DFT results

rutile magnesium fluoride(001) surface, thickness t = 6.0 Å by r2SCAN => conduction band minimum below the vacuum level 1.51 eV
PbGa2O4 [Ama2] by PBEsol => a-axis lattice constant 8.554 angstrom, b-axis length 9.362 angstrom, unit-cell parameter c 5.250 angstrom [measured: a = 8.575, b = 9.424, c = 5.22 Å (diffraction, on the paper's own axes)]
α-LiBi(110) surface, thickness t = 9.4 Å by PET-OMAD-S (machine-learned potential) => surface energy per unit area 0.46 J/m²
SnSSe [Imma], (110) surface, 10.6 Å film by PBE+D3(BJ) (remark: doubtful: it includes the strain energy of another functional's geometry) => surface energy per unit area 0.49 J/m²
Pb3SiGe2Cl18 [R32] by PBE (remark: doubtful: it includes the strain energy of another functional's geometry) => energy of mixing ΔE_mix (reference states: PbGeCl₆ and PbSiCl₆, both in space group P312) -0.017 meV per atom
Ti2CuAl [Pmmm] by PBE => a-axis lattice constant 2.910 angstrom, b-axis length 3.910 angstrom, unit-cell parameter c 5.376 angstrom, mass density 5.056 g/cm^3, average nearest-neighbour interatomic distance 2.663 angstrom, minimum interatomic distance 2.637 angstrom
rhombohedral SnHfGe₂ [R3m] by PET-OMat-S (machine-learned potential) => atomic volume 29.6 Å³/atom
monoclinic Hf₃ZrSe₈ [P2/m], two-dimensional structure, layer count 2 by rev-vdW-DF2 => conduction band minimum below the vacuum level 5.31 eV
β-GaSe [P63/mmc], sheet, 3 layers by HSE06@PBE => conduction band minimum below the vacuum level 3.57 eV [measured: GaSe (phase not stated): electron affinity = 3.35 eV]
α-quartz SiO2 [P3121], (0001) surface, 10.9 Å film by PBE => conduction band minimum below the vacuum level 4.68 eV [measured: SiO2 (amorphous): electron affinity = 0.9 eV (298 K)]
tetragonal Mg₂SnSiN₄(100) surface [I-4], thickness t = 11.8 Å by PBE+D3 => ionisation energy 5.33 eV
IrNiGeSi [Pmm2] by r2SCAN => a-axis lattice constant 2.974 angstrom, b-axis length 3.541 angstrom, unit-cell parameter c 5.022 angstrom, mass density 11.04 g/cm^3, average nearest-neighbour interatomic distance 2.423 angstrom, minimum interatomic distance 2.394 angstrom
hexagonal WMoSe₂Te₂ [P-6m2], substitutional arsenic impurity at the selenium site, 1 in every 8 substituted by rev-vdW-DF2 => substitutional energy 1.24 eV
rhombohedral chromium(III) chloride, two-dimensional structure, layer count 2 by HSE06 => conduction band minimum below the vacuum level 4.51 eV
tetragonal TiReFeCo [P4mm] by LDA => formation energy from the elements -0.09 eV/atom
orthorhombic Ti₂Ni₂GeSi(100) surface [Pmn2₁], thickness t = 5.5 Å by PBE (remark: doubtful: it includes the strain energy of another functional's geometry) => surface energy per unit area 2.39 J/m²
tetragonal In₃As₂Sb [I-4m2] by PET-OMat-S (machine-learned potential) => atomic volume 31.9 Å³/atom
orthorhombic In₄Se₃S [Pmn2₁], two-dimensional structure, layer count 2 by PBE+D3(BJ) (remark: doubtful) => conduction band minimum below the vacuum level 4.69 eV
IrCo₂Ni, film with its surfaces parallel to the (100) planes, thickness ≈ 10 Å, indexed as {100} in the underlying tetragonal cell, Al substituted for the outermost Co by PBE => mean density of states in a window of roughly ±0.2 eV centred on EF 1.328 states/eV per atom, spin polarization near EF -29.56 %, highest spin magnetic moment among all atomic sites 1.737 μ_B
NiSi2 [Fm-3m], (111) surface, 9.3 Å film by PBE => mean density of states in a window of roughly ±0.2 eV centred on EF 0.338 states/eV per atom
orthorhombic Sr₂Ca₂SiGe(100) surface [Pmn2₁], thickness t = 7.4 Å by PBE => ionisation energy 2.97 eV
molybdenum disulfide, neutral sulfur vacancy in a sheet, biaxial strain ε∥ = -2.4%, cell size 36 atoms by RPBE => ionisation energy 5.72 eV
SrSi2 [P4332], Bi substituting for Si, 1 in 16 by PBE+D3(BJ) (remark: doubtful: it includes the strain energy of another functional's geometry) => substitutional energy 0.96 eV
tetragonal Ti₂Ag(001) surface [I4/mmm], thickness t = 6.0 Å by PBE => average nearest-neighbour interatomic distance 2.883 angstrom, film thickness measured between the outermost atomic centers 4.001 angstrom, minimum interatomic distance 2.883 angstrom